Q: What does SevenNet-0 (machine-learned potential) give for Pb3Sn2S2Se3 (R3m) (-0.5% biaxial strain in the (11-20) plane)?
A: The volume is 28 Å³ per atom.

Q: What does OFR2 give for Nb4CN3 (Fmm2)?
A: The computed band-gap energy is 0.0 eV.

Task: estimate the hybrid DFT (HSE06) result for W2SiGe (Pmmm) (on the lattice of Ti2SiGe).
Answer: computed band-gap energy 0.0 eV

Q: What does DFT-LDA give for Y2Si2CN6 (Immm) (remark: doubtful: it includes the strain energy of another functional's geometry)?
A: The energy of mixing ΔE_mix (reference states: Y2C3N6 and Y2Si3N6, both in space group C2/m) is 247.2 meV atom⁻¹.

Q: What does DFT (PBEsol) give for Bi5SbO8S (P1)?
A: The computed band-gap energy is 1.6 eV.

Q: What does hybrid DFT (HSE06) give for In4AlP5 (I-4m2)?
A: The E_f is -0.4 eV per atom.

Task: estimate the rVV10 result for Ag2HgSnS2Se2 (Fmm2) (-1.2% biaxial strain in the (001) plane).
Answer: computed band-gap energy 0.0 eV

Q: What does WC give for CdZnHg2Se3Te (Cm)?
A: The E_f is -0.3 eV per atom.

Task: estimate the rVV10 result for HfTiSe2Te2 (Pm) (on the lattice of HfZrSe2Te2).
Answer: lowest optical-branch frequency at the BZ center (negative for an imaginary mode) 51.51 1/cm

Task: estimate the DFT (r2SCAN) result for rhombohedral perovskite LaGaO3 (+2.4% uniaxial strain along [1-100]).
Answer: volume 12 Å³ per atom
As measured, unstrained LaGaO3 (R-3c) has a volume of 11.91 Å³/atom (diffraction).

Task: estimate the MACE-MPA-0 (machine-learned potential) result for B5Bi2As2Sb (R3m) (-1% biaxial strain in the (0001) plane) (remark: without LO-TO splitting).
Answer: highest-frequency Γ mode without LO–TO splitting 517 1/cm

Q: What does DFT (r2SCAN) give for In2Al2Sb3As (R3m)?
A: The ρ is 4.921 g/cc, the average nearest-neighbour interatomic distance is 2.636 Å, the lattice parameter a is 4.424 Å, the unit-cell edge length c is 43.23 Å and the average distance from the Sb site to its 4 nearest neighbors is 2.733 Å.

Task: estimate the DFT (r2SCAN) result for LaNi (C2/m).
Answer: volume 26 Å³ per atom

Q: What does rev-vdW-DF2 give for BaIn2Se4 (I422)?
A: The mh* (harmonic average over directions) is 0.920 m₀.

Q: What does DFT (r2SCAN) give for Mg4Bi2AsPO12 (Amm2) (at 3 GPa)?
A: The computed minimum direct band gap is 4.234 eV.

Task: estimate the DFT (r2SCAN) result for In6P3AsSb2 (P3m1) (remark: without LO-TO splitting).
Answer: highest-frequency Γ mode without LO–TO splitting 318 1/cm

Q: What does vdW-DF-cx give for K3AlP2 (Ibam) (+2.4% biaxial strain in the (001) plane, other dimensions held)?
A: The E_strain is 5.291 meV atom⁻¹ and the mean biaxial stress (tension positive) is 1.174 GPa.

Q: What does DFT (r2SCAN) give for GaB2N2P (I-4m2)?
A: The volume is 10 Å³ per atom.

Task: estimate the DFT (PBEsol) result for Nb4N3 (R-3m).
Answer: lowest optical-branch frequency at the BZ center (negative for an imaginary mode) 96.33 1/cm

Q: What does N12 give for In4GaSb3As2 (R3m)?
A: The E_f is -0.1 eV per atom.

Q: What does r2SCAN+D3(BJ) give for KAuSe2 (P4/mbm) (remark: doubtful)?
A: The ⟨ε∞⟩ is 7.432 and the mean long-wavelength refractive index is 2.726.

Q: What does r2SCAN+rVV10 give for Mo3ZrSe8 (P-3m1) (on the lattice of Hf3ZrSe8)?
A: The magnetization M is 0.5 μB per atom.

Task: estimate the WC result for SnZn3SSe3 (P3m1).
Answer: computed band-gap energy 0.3 eV

Q: What does hybrid DFT (HSE06) give for beta-Sn (I41/amd) (+1% uniaxial strain along [100])?
A: The volume is 27 Å³ per atom.
Experiment gives unstrained Sn (I41/amd) a volume of 27.05 Å³/atom (diffraction).

Q: What does DFT (PBEsol) give for GeVAsO6 (P312)?
A: The volume is 11 Å³ per atom.

Q: What does rVV10 give for Au2Al2SeTe3 (P3m1)?
A: The volume is 28 Å³ per atom.

Task: estimate the PBEsol+SOC result for Sr2Fe2MnCoSi4 (C222).
Answer: magnetization M 0.2 μB per atom

Q: What does EAM (force field) give for TaCu5 (P4/mmm)?
A: The Voigt–Reuss–Hill shear modulus is 39.68 GPa, the VRH Young's modulus is 107.6 GPa, the elastic tensor component C11 is 172.3 GPa, the elastic tensor component C12 is 65.90 GPa, the elastic tensor component C13 is 125.0 GPa and the elastic tensor component C33 is 201.5 GPa.

Q: What does EAM (force field) give for W3Al (Pm-3n)?
A: The volume is 17 Å³ per atom.

Q: What does AK13 give for Ba2GaNbO6 (Fm-3m) (remark: doubtful)?
A: The mh* (harmonic average over directions) is 1.567 m₀.

Task: estimate the MACE-MPA-0 (machine-learned potential) result for CsMg4PAs2 (P4/mmm) (at 1.5 GPa).
Answer: lowest optical-branch frequency at the BZ center (negative for an imaginary mode) 47.80 1/cm

Task: estimate the DFT (r2SCAN) result for CaPtAs2O8 (C2/m) (-1% biaxial strain in the (001) plane).
Answer: perpendicular strain ε⊥ along the (001) normal 0.956 %